Simulation summary

We ran r2SCAN on Al5P2AsSb2 (I-4m2, No. 119) and found that its density is 3.521 g/cm³, its mean distance to the nearest neighbour is 2.487 Å, its lattice constant a is 4.099 Å, its lattice constant c is 28.93 Å and its mean distance from the Al site to its 4 nearest neighbours is 2.512 Å.
When kesterite Cu2ZnGeSe4 is calculated with r2SCAN, the density is 5.539 g/cm³, the mean distance to the nearest neighbour is 2.406 Å, the lattice constant a is 5.599 Å, the lattice constant c is 11.11 Å and the mean distance from Se to its 4 nearest neighbours is 2.418 Å. Experimentally, Cu2ZnGeSe4 (I-4) has a = 5.609, c = 11.043 Å (295 K, neutron powder Rietveld refinement). Experimentally, Cu2ZnGeSe4 (stannite, I-42m) has a density of 5.48 g/cm³ (pycnometry).
We ran r2SCAN on Nb5Zn (P-62m, No. 189) and found that its density is 8.250 g/cm³, its mean distance to the nearest neighbour is 2.895 Å, its lattice constant a is 5.027 Å, its lattice constant c is 4.875 Å and its mean distance from the Nb site to its 12 nearest neighbours is 2.930 Å.
We ran PBEsol on VRh (Pm-3m, No. 221) and found that its density is 9.424 g/cm³, its mean distance to the nearest neighbour is 2.602 Å, its lattice constant a is 3.004 Å and its mean distance from the Rh site to its 8 nearest neighbours is 2.602 Å.
When NaKS (P4/nmm) is calculated with HSE06, the density is 1.844 g/cm³, the mean distance to the nearest neighbour is 2.806 Å, the lattice constant a is 4.674 Å, the lattice constant c is 7.762 Å and the mean distance from the K site to its 4 nearest neighbours is 3.086 Å.
When Mg2CdZnSe4 (P-42m, No. 111) is calculated with r2SCAN, the density is 4.335 g/cm³, the mean distance to the nearest neighbour is 2.521 Å, the lattice constant a is 5.936 Å, the lattice constant c is 5.894 Å and the mean distance from the Se site to its 4 nearest neighbours is 2.566 Å.
We ran r2SCAN on NbRu5Si4 (P4/mmm, No. 123) and found that its density is 9.072 g/cm³, its mean distance to the nearest neighbour is 2.509 Å, its lattice constant a is 2.907 Å, its lattice constant c is 15.39 Å and its mean distance from the Nb site to its 14 nearest neighbours is 2.902 Å.
When Sr2Ni4Si3Ge (Amm2, No. 38) is calculated with r2SCAN, the density is 5.532 g/cm³, the mean distance to the nearest neighbour is 2.481 Å, the lattice constant a is 5.779 Å, the lattice constant b is 5.775 Å, the lattice constant c is 10.20 Å and the mean distance from Si to its 4 nearest neighbours is 2.286 Å.
When Pt5IrGe2Si (Amm2) is calculated with PBEsol, the density is 16.48 g/cm³, the mean distance to the nearest neighbour is 2.447 Å, the lattice constant a is 3.705 Å, the lattice constant b is 10.39 Å, the lattice constant c is 7.022 Å and the mean distance from the Ir site to its 11 nearest neighbours is 2.762 Å.
We ran r2SCAN on Zr2Al (I4/mcm, No. 140) and found that its density is 5.515 g/cm³, its mean distance to the nearest neighbour is 2.852 Å, its lattice constant a is 6.818 Å, its lattice constant c is 5.426 Å and its mean distance from the Al site to its 10 nearest neighbours is 2.882 Å. In experiments on Zr2Al (I4/mcm), a = 6.854, c = 5.501 Å (powder, X-ray diffraction). In experiments on Zr2Al (phase not stated), the density is 5.654 g/cm³ (X-ray density).
We ran r2SCAN on SrTiN2 (R-3m, No. 166) and found that its density is 5.299 g/cm³, its mean distance to the nearest neighbour is 2.256 Å, its lattice constant a is 3.200 Å, its lattice constant c is 17.33 Å and its mean distance from the Ti site to its 6 nearest neighbours is 2.151 Å.
We ran r2SCAN on In3BP4 (Pmm2, No. 25) and found that its density is 4.597 g/cm³, its mean distance to the nearest neighbour is 2.276 Å, its lattice constant a is 3.888 Å, its lattice constant b is 7.880 Å, its lattice constant c is 5.649 Å and its mean distance from the In site to its 4 nearest neighbours is 2.536 Å.
We ran HSE06 on Sn3NO4F3 (R3) and found that its density is 3.933 g/cm³, its mean distance to the nearest neighbour is 1.757 Å, its shortest distance from O to its first shell of neighbours is 1.243 Å and its longest distance from O to its first shell of neighbours is 2.117 Å.
When Mg2Hg5Se2Te5 (R3m, No. 160) is calculated with r2SCAN, the density is 6.643 g/cm³, the mean distance to the nearest neighbour is 2.754 Å, the lattice constant a is 4.546 Å, the lattice constant c is 77.41 Å and the mean distance from the Hg site to its 4 nearest neighbours is 2.803 Å.
When Ge4SnSi2C (Pm, No. 6) is calculated with r2SCAN, the density is 4.897 g/cm³, the mean distance to the nearest neighbour is 2.238 Å, the lattice constant a is 6.593 Å, the lattice constant b is 3.834 Å, the lattice constant c is 6.792 Å and the β of the conventional cell is 109.4 °.
When ordered Sr0.5Ca0.5Cu (Fm-3m, No. 225) is calculated with r2SCAN, the density is 4.360 g/cm³, the mean distance to the nearest neighbour is 3.159 Å, the lattice constant a is 7.295 Å and the mean distance from the Cu site to its 8 nearest neighbours is 3.159 Å.
We ran r2SCAN on Sb3AlN3P (P3m1) (remark: doubtful: two programs disagree under PBEsol) and found that its density is 4.607 g/cm³, its mean distance to the nearest neighbour is 2.163 Å, its lattice constant a is 3.332 Å and its lattice constant c is 17.44 Å.
We ran PBEsol on InAl2P2N (I-4m2, No. 119) and found that its density is 3.842 g/cm³, its mean distance to the nearest neighbour is 2.201 Å, its lattice constant a is 3.746 Å, its lattice constant c is 15.08 Å and its mean distance from the N site to its 4 nearest neighbours is 2.027 Å.
When SbH (P21/m, No. 11) is calculated with rev-vdW-DF2, the density is 4.776 g/cm³, the mean distance to the nearest neighbour is 1.731 Å, the lattice constant b is 4.399 Å, the β of the conventional cell is 115.4 ° and the mean distance from the Sb site to its first shell of neighbours is 1.731 Å.
When Mg2ScAl3O8 (R-3m, No. 166) is calculated with r2SCAN, the density is 3.568 g/cm³, the mean distance to the nearest neighbour is 1.939 Å, the lattice constant a is 5.780 Å, the lattice constant c is 14.60 Å, the mean distance from Al to its 6 nearest neighbours is 1.933 Å and the mean distance from Sc to its 6 nearest neighbours is 2.072 Å.
When BaSrAg2S2Se (Cm, No. 8) is calculated with r2SCAN, the density is 5.135 g/cm³, the mean distance to the nearest neighbour is 2.702 Å, the lattice constant a is 14.75 Å, the lattice constant b is 4.401 Å, the lattice constant c is 6.122 Å and the β of the conventional cell is 108.2 °.
When Na5H4Cl (Immm, No. 71) is calculated with r2SCAN, the density is 1.596 g/cm³, the mean distance to the nearest neighbour is 2.416 Å, the lattice constant a is 3.514 Å, the lattice constant b is 5.164 Å, the lattice constant c is 17.72 Å and the mean distance from the Na site to its 6 nearest neighbours is 2.527 Å.
We ran PBEsol on RbNbS3 (Amm2, No. 38) and found that its density is 3.887 g/cm³, its mean distance to the nearest neighbour is 2.499 Å, its lattice constant a is 4.690 Å, its lattice constant b is 6.946 Å, its lattice constant c is 7.201 Å and its mean distance from the Rb site to its 11 nearest neighbours is 3.431 Å.
We ran r2SCAN on Pt2B (P63/mmc, No. 194) and found that its density is 17.35 g/cm³, its mean distance to the nearest neighbour is 2.184 Å, its lattice constant a is 2.931 Å, its lattice constant c is 10.32 Å and its shortest distance from Pt to another atom is 2.184 Å.
When RbCu4S3 (P4/mmm, No. 123) is calculated with r2SCAN, the density is 5.036 g/cm³, the mean distance to the nearest neighbour is 2.456 Å, the lattice constant a is 3.894 Å, the lattice constant c is 9.477 Å and the mean distance from the Rb site to its 20 nearest neighbours is 3.678 Å. Experimentally, it has a density of 4.975 g/cm³ (tetragonal, X-ray density) and a = 3.928, c = 9.43 Å (KCu4S3 type, single crystal, X-ray diffraction).
We ran r2SCAN+D3(BJ) on Bi3SbTe4Br4 (Cm, No. 8) and found that its density is 6.124 g/cm³, its mean distance to the nearest neighbour is 2.992 Å, its lattice constant a is 14.51 Å, its lattice constant b is 8.521 Å, its lattice constant c is 8.323 Å and its β of the conventional cell is 123.7 °.
When HfZr2RuN4 (P-6m2, No. 187) is calculated with r2SCAN, the density is 9.382 g/cm³, the mean distance to the nearest neighbour is 2.237 Å, the lattice constant a is 3.145 Å, the lattice constant c is 10.70 Å and the mean distance from the Ru site to its 6 nearest neighbours is 2.230 Å.
When RuTeF (P3m1, No. 156) is calculated with r2SCAN+rVV10, the density is 7.431 g/cm³, the mean distance to the nearest neighbour is 2.422 Å, the lattice constant a is 3.460 Å, the lattice constant c is 5.337 Å and the mean distance from the Te site to its 3 nearest neighbours is 2.545 Å.
When ZrSi2C3 (P3m1, No. 156) is calculated with r2SCAN, the density is 4.134 g/cm³, the mean distance to the nearest neighbour is 1.949 Å, the lattice constant a is 3.234 Å, the lattice constant c is 16.27 Å and the mean distance from the Zr site to its 4 nearest neighbours is 2.127 Å.
When Zr3TiAg2Cu2 (I4mm) is calculated with r2SCAN, the density is 7.704 g/cm³, the mean distance to the nearest neighbour is 2.777 Å, the lattice constant a is 4.706 Å, the lattice constant c is 12.94 Å, the mean distance from Ti to its 14 nearest neighbours is 3.054 Å and the mean distance from Zr to its 14 nearest neighbours is 3.099 Å.
When Nb10SnPb (C2/m, No. 12) is calculated with r2SCAN, the density is 9.292 g/cm³, the mean distance to the nearest neighbour is 2.844 Å, the lattice constant a is 9.301 Å, the lattice constant b is 6.979 Å, the lattice constant c is 7.291 Å and the β of the conventional cell is 108.6 °.
We ran r2SCAN on Zr4AgZn (P4/mmm, No. 123) and found that its density is 7.155 g/cm³, its mean distance to the nearest neighbour is 2.968 Å, its lattice constant a is 3.278 Å, its lattice constant c is 11.63 Å and its mean distance from the Zr site to its 12 nearest neighbours is 3.126 Å.